Calculated properties

crystal, space group, method, result, lab value
MnS, Amm2, r2SCAN, largest spin moment within a sphere 4.14 μB, "MnS (α, Fm-3m): ordered moment 5 μB (for Mn, 4.2 K)"
SiTeV, P4/nmm, r2SCAN+rVV10, largest spin moment within a sphere 0.97 μB, -
KS16V10, P2/c, r2SCAN, largest spin moment within a sphere 1.63 μB; best other order less best altermagnet -6.2 meV per magnetic atom, -
CoAl2Se4, R-3m, r2SCAN+rVV10, largest spin moment within a sphere 2.42 μB, -
Fe6Ge3Y2, P-62m, r2SCAN, largest spin moment within a sphere 2.84 μB, -
BaGeMn, P4/nmm, r2SCAN, largest spin moment within a sphere 4.08 μB, "ordered moment 3.7 μB (for Mn, by neutron diffraction)"
Fe2Ge3Sc3, Cmcm, r2SCAN, largest spin moment within a sphere 2.32 μB; best other order less best altermagnet -61 meV per magnetic atom, -
MnSe4Y2, Fd-3m, r2SCAN+rVV10, largest spin moment within a sphere 4.34 μB, -
Ti4TaMo, C2/m, r2SCAN, largest spin moment within a sphere 0.22 μB, -
Cl6K2MgMn, R-3m, r2SCAN+U+rVV10, largest spin moment within a sphere 4.46 μB, -
MnSiS4, C2/m, r2SCAN+rVV10, largest spin moment within a sphere 2.94 μB, -
FeO6V2, C2/m, r2SCAN+U, largest spin moment within a sphere 3.37 μB, -